{"formula": "Nd2Co(SO4)2(TeO3)2", "sg": "P-1", "xc": "r2SCAN+U", "elastic stiffness C45 [GPa]": 2.9, "elastic stiffness C46 [GPa]": -4.8, "elastic stiffness C56 [GPa]": 9.0}
{"formula": "Mg3TaRh4", "sg": "R-3m", "xc": "DFT-r2SCAN", "worst-axis ρ_0λ [×10⁻¹⁶ Ω m²]": 23.5}
{"formula": "TaIr intermetallic", "sg": "Pmma", "xc": "DFT-r2SCAN", "ħω_p [eV]": 5.34, "r.m.s. Fermi speed [×10⁵ m/s]": 4.99, "ρλ [×10⁻¹⁶ Ω m²]": 9.15, "ω_p,min [eV]": 4.26, "ω_p,max [eV]": 6.33, "figure of merit ρλ along the optimal transport axis [×10⁻¹⁶ Ω m²]": 6.55}
{"formula": "ZrGa2 intermetallic", "sg": "Cmmm", "xc": "DFT-r2SCAN", "remark": "metallic, and in good metals electrons carry most of the heat", "κ_e (Wiedemann–Franz, 300 K) [W/m·K]": 35, "K/G": 1.54, "v_l [km s⁻¹]": 5.31, "S-wave velocity V_S [km s⁻¹]": 3.13, "average sound speed v_avg [km s⁻¹]": 3.47, "Debye temperature θ_D [K]": 396, "theoretical minimum κ_L [W/m·K]": 0.95}
{"formula": "RhPdZn6 intermetallic", "sg": "P4/mmm", "xc": "DFT-r2SCAN", "volume-normalised absorption cross-section of a small spherical particle in water over 400–700 nm [μm²/μm³]": 26, "volume-normalised absorption cross-section of a small spherical particle in water over 700–1350 nm [μm²/μm³]": 2.5}
{"formula": "cobalt chromate (CoCrO4)", "sg": "Pnma", "measured": "CoCrO4 (Cmcm): volume = 11.92 Å³/atom (diffraction)", "xc": "r2SCAN+U", "volume [Å^3/atom]": 12.5}
{"formula": "LaPtGa2Al4 intermetallic", "sg": "P4/mmm", "xc": "DFT-r2SCAN", "reflectance (λ = 450 nm) [%]": 50, "reflectance (λ = 550 nm) [%]": 51, "reflectance (λ = 633 nm) [%]": 51, "reflectance (λ = 650 nm) [%]": 51}
{"formula": "strontium hydroxyfluoride (Sr(OH)F)", "sg": "Pmn2_1", "xc": "DFT-r2SCAN", "nearest-neighbour bond length d(O–H) [Å]": 0.97, "nearest-neighbour bond length d(H–F) [Å]": 1.89, "nearest-neighbour bond length d(Sr–F) [Å]": 2.47}
{"formula": "MgVRuIr intermetallic", "sg": "F-43m", "xc": "DFT-r2SCAN", "N(E_F) with SOC [per eV per atom]": 0.09, "spin-orbit-corrected cohesive energy E_coh [eV/atom]": 5.16}
{"formula": "rhodium tin arsenide (Rh4SnAs3)", "sg": "Pm", "case": "119Sn Mössbauer spectrum", "xc": "DFT-r2SCAN", "Sn isomer shift δ (vs. CaSnO3 or SnO2) [mm/s]": 1.73, "Sn quadrupole splitting [mm/s]": 1.05, "V_zz(Sn) [×10²¹ V/m²]": -11.5, "(V_xx − V_yy)/V_zz at the Sn site": 0.79}
{"formula": "scandium titanium nickel silicide (Sc2TiNi4Si4)", "sg": "Immm", "xc": "DFT-r2SCAN", "absolute value of eQV_zz/h at the titanium nucleus [MHz]": 3.54, "maximum titanium nuclear quadrupole resonance (NQR) frequency [MHz]": 0.690, "V_zz(Ni) [×10²¹ V/m²]": -3.34, "(V_xx − V_yy)/V_zz at the Ni site": 0.34, "absolute value of eQV_zz/h at the nickel nucleus [MHz]": 13.1, "maximum nickel nuclear quadrupole resonance (NQR) frequency [MHz]": 6.66}
{"formula": "skinnerite (Cu3SbS3)", "measured": "Cu3SbS3 (I-43m): band gap = 1.0 eV (approximate)", "xc": "DFT-HSE06", "theoretical energy band gap [eV]": 1.76}
{"formula": "lithium mercury arsenide (LiHgAs)", "sg": "Fddd", "xc": "DFT-HSE06", "theoretical smallest direct gap [eV]": 1.16, "theoretical fundamental gap including spin–orbit effects [eV]": 0.68, "theoretical smallest direct gap including spin–orbit coupling (SOC) [eV]": 1.17}
{"formula": "titanium gallium germanide (Ti4GaGe7)", "sg": "I-4m2", "xc": "DFT-r2SCAN", "V_zz(Ga) [×10²¹ V/m²]": -2.79, "(V_xx − V_yy)/V_zz at the Ga site": 0.00, "absolute value of eQV_zz/h at the gallium nucleus [MHz]": 11.6, "maximum gallium nuclear quadrupole resonance (NQR) frequency [MHz]": 5.78}
{"formula": "FrLiF2", "sg": "C2/c", "xc": "DFT-r2SCAN", "V_zz(Fr) [×10²¹ V/m²]": 15.7, "(V_xx − V_yy)/V_zz at the Fr site": 0.57, "V_zz(Li) [×10²¹ V/m²]": 0.102, "(V_xx − V_yy)/V_zz at the Li site": 0.30, "absolute value of eQV_zz/h at the lithium nucleus [MHz]": 0.098, "maximum lithium nuclear quadrupole resonance (NQR) frequency [MHz]": 0.050}
{"formula": "BaWTeO5F2", "sg": "P2_1/c", "xc": "DFT-r2SCAN", "convex hull distance ΔE_hull [meV per atom]": 0.0, "energy of cohesion [eV/atom]": 5.34, "theoretical density [g/cm3]": 6.17, "formation energy E_f calculated with spin–orbit coupling (SOC) [eV/atom]": -2.509}
{"formula": "ordered Fe7Ga0.5Al0.5", "sg": "Cmmm", "xc": "DFT-r2SCAN", "Al 3p orbital occupancy per atom": 2.7, "barycentre of the filled part of the Al 3p band referenced to the Fermi energy [eV]": -3.89}
{"formula": "potassium indium bromide (KIn2Br3)", "sg": "I4/mmm", "xc": "r2SCAN+rVV10 shifted to the HSE06 gap", "refractive index in the long-wavelength limit": 2.20, "electronic part of the relative permittivity (ε_el)": 4.83, "refractive index at 589 nm": 2.50, "static electronic birefringence": 0.095, "birefringence at 589 nm": 0.254, "threshold energy for direct absorption of 1 per micrometer [eV]": 2.19}
{"formula": "rubidium europium iodide (Rb2EuI4)", "sg": "Pbam", "xc": "r2SCAN+rVV10", "m*_DOS (electrons) [mₑ]": 0.35, "effective density of states in the conduction band at room temperature [per cm³]": 5.2e+18, "energy distance to the next-lowest conduction band with the same spin orientation [eV]": 0.12, "exchange splitting between the conduction band minima of the two spin channels [eV]": 0.26, "density-of-states mass m_d* for holes [mₑ]": 33, "effective density of states in the valence band at room temperature [per cm³]": 4.8e+21}
{"formula": "NpPd2Au3 intermetallic", "sg": "Imm2", "xc": "DFT-r2SCAN", "Np 6d orbital occupancy per atom": 2.3, "barycentre of the filled part of the Np 6d band referenced to the Fermi energy [eV]": -3.46, "Np 5f orbital occupancy per atom": 4.2, "barycentre of the filled part of the Np 5f band referenced to the Fermi energy [eV]": -0.84, "Pd 4d orbital occupancy per atom": 9.4, "barycentre of the filled part of the Pd 4d band referenced to the Fermi energy [eV]": -2.72}
{"formula": "copper gallium tin telluride (Cu2GaSnTe4)", "sg": "I-42m", "xc": "r2SCAN+rVV10", "compression modulus [GPa]": 50}
{"formula": "CoCr3(PO4)6", "sg": "P1", "xc": "r2SCAN+U", "nearest-neighbour bond length d(P–O) [Å]": 1.50, "nearest-neighbour bond length d(Cr–O) [Å]": 1.79, "nearest-neighbour bond length d(Co–O) [Å]": 1.89}
{"formula": "Nd5CuBi3", "sg": "P63/mcm", "xc": "r2SCAN+rVV10", "magnetic moment at the copper sites with 4f moments omitted [μB]": 0.07}
{"formula": "ScPd5In4 intermetallic", "sg": "P4/mmm", "xc": "DFT-r2SCAN", "compression modulus [GPa]": 130}